* Na<sub>2</sub>PbSiSe<sub>4</sub> (space group I-42m, #121): MVS calculated smallest valence-to-conduction band gap at the same k-point 2.872 eV
* PbSnO<sub>3</sub> (space group I4/mcm, #140), ε<sub>biax</sub> = +1.5% in the (001) plane: PBEsol calculated smallest valence-to-conduction band gap at the same k-point 1.844 eV [measured: unstrained PbSnO3 (Fd-3m): band gap = 2.8 eV (powder, UV-vis diffuse reflectance)]
* Pb<sub>5</sub>H<sub>10</sub>N<sub>2</sub>Te<sub>2</sub> (space group C2/c, #15), under 6 GPa pressure: sX-LDA calculated smallest valence-to-conduction band gap at the same k-point 0.927 eV
* ZnPbHg6S8 (space group Pm): HSE06 calculated smallest valence-to-conduction band gap at the same k-point 1.455 eV
* LiTePSe (space group R3m): r2SCAN calculated smallest valence-to-conduction band gap at the same k-point 0.269 eV
* In3GaPAs3 (space group Cm), +2% biaxial strain in the (001) plane: HSE06 calculated smallest valence-to-conduction band gap at the same k-point 0.400 eV
* Sb<sub>2</sub>O<sub>3</sub> (space group P6<sub>3</sub>mc, #186): M08-HX calculated smallest valence-to-conduction band gap at the same k-point 4.121 eV [measured: Sb2O3 (orthorhombic, Pccn): optical gap = 3.3 eV]
* tetragonal GeS<sub>2</sub> (space group I-42d, #122): r2SCAN calculated smallest valence-to-conduction band gap at the same k-point 3.165 eV
* In<sub>2</sub>AlP<sub>2</sub>As (space group P3m1, #156), ε<sub>biax</sub> = +1.6% in the (0001) plane: r2SCANh calculated smallest valence-to-conduction band gap at the same k-point 1.516 eV
* C<sub>10</sub>O<sub>10</sub>Mn<sub>2</sub> (space group C2/c, #15): HSE12s calculated smallest valence-to-conduction band gap at the same k-point 3.807 eV
* ordered ZrS<sub>0.8</sub>Se<sub>1.2</sub> (space group P3m1, #156): HSE06+D3(BJ) calculated smallest valence-to-conduction band gap at the same k-point 1.742 eV
* Cs<sub>2</sub>KHS<sub>2</sub>O<sub>8</sub> (space group C2/m, #12): HSE06 calculated smallest valence-to-conduction band gap at the same k-point 7.132 eV
* Mg<sub>3</sub>SnSi<sub>2</sub>O<sub>8</sub> (space group C2/m, #12): Hartree-Fock calculated smallest valence-to-conduction band gap at the same k-point 9.441 eV
* TiSn<sub>3</sub>SSe<sub>7</sub> (space group P3m1, #156): r2SCAN+D3(BJ) calculated smallest valence-to-conduction band gap at the same k-point 0.482 eV
* wurtzite MgTe (space group P63mc), +1.8% shear strain between [1-100] and [11-20]: HSE03 calculated smallest valence-to-conduction band gap at the same k-point 3.085 eV, directional harmonic mean hole mass ⟨1/m<sub>h</sub>*⟩⁻¹ 0.470 m_0 [measured: unstrained MgTe (β, wurtzite, P63mc): band gap = 3.49 eV (direct)]
* KCdCO<sub>3</sub>Cl (space group P-6m2, #187): PBE0 calculated smallest valence-to-conduction band gap at the same k-point 3.773 eV
* Ga<sub>6</sub>AlN<sub>3</sub>As<sub>4</sub> (space group Imm2, #44): HSE06 calculated smallest valence-to-conduction band gap at the same k-point 0.457 eV
* CdS (space group R3m, #160), -3% uniaxial deformation along [1-100]: HSE06 calculated smallest valence-to-conduction band gap at the same k-point 2.126 eV, strain energy per atom 3.999 meV per atom, uniaxial stress (tension positive) -1.503 GPa [measured: unstrained CdS (wurtzite, P63mc): band gap = 2.5 eV]
* Sc2ZnSnN4 (space group Pm): HSE12s calculated smallest valence-to-conduction band gap at the same k-point 2.246 eV
* dolomite CaMgC2O6 (space group R-3), +1.6% uniaxial strain along [11-20], other dimensions held: evGW0@r2SCAN calculated smallest valence-to-conduction band gap at the same k-point 9.752 eV
* B1 YN, -1% uniaxial deformation along [001]: PBE0 calculated smallest valence-to-conduction band gap at the same k-point 2.178 eV [measured: unstrained YN (Fm-3m): smallest direct gap = 1.45 eV (powder, optical absorption edge)]
* Pb<sub>2</sub>ScBiSn<sub>2</sub>O<sub>9</sub> (space group Cmmm, #65), keeping the Ba<sub>2</sub>ScBiSn<sub>2</sub>O<sub>9</sub> lattice: OFR2 calculated smallest valence-to-conduction band gap at the same k-point 2.076 eV
* PbMgAsO<sub>4</sub>F (space group C2/c, #15): mBJ calculated smallest valence-to-conduction band gap at the same k-point 5.097 eV
* C<sub>2</sub>N<sub>2</sub>S<sub>3</sub> (space group Pnma, #62), under 6 GPa pressure: r2SCAN+D3(BJ) calculated smallest valence-to-conduction band gap at the same k-point 2.442 eV
* Ca<sub>4</sub>Sn<sub>2</sub>S<sub>3</sub>O<sub>5</sub> (space group Pm, #6), ε<sub>biax</sub> = -1% in the (001) plane: LAK calculated smallest valence-to-conduction band gap at the same k-point 1.532 eV
* RhSbSe<sub>4</sub> (space group C2/m, #12): HSEsol calculated smallest valence-to-conduction band gap at the same k-point 0.511 eV
* Mg4ZnSe5 (space group R-3m): HSE06 calculated smallest valence-to-conduction band gap at the same k-point 2.340 eV, median photon energy hν for optical transitions 6.404 eV
* ordered Hf<sub>0.25</sub>Zr<sub>0.75</sub>S<sub>2</sub> (space group C2/m, #12): HSE06@PBE calculated smallest valence-to-conduction band gap at the same k-point 1.954 eV
* LuSb2O4Cl (space group P4/mmm, tetragonal): r2SCAN+SOC calculated smallest valence-to-conduction band gap at the same k-point 1.686 eV
* CuAgSbO<sub>3</sub> (space group Pc, #7), under 5 GPa pressure: HSE06 calculated smallest valence-to-conduction band gap at the same k-point 2.648 eV
* CBrN (space group I4mm, #107), under 4 GPa pressure: rVV10 calculated smallest valence-to-conduction band gap at the same k-point 3.611 eV
* ordered In<sub>0.4</sub>Ga<sub>0.6</sub>P<sub>0.8</sub>As<sub>0.2</sub> (space group R3m, #160): HSE06 calculated smallest valence-to-conduction band gap at the same k-point 1.073 eV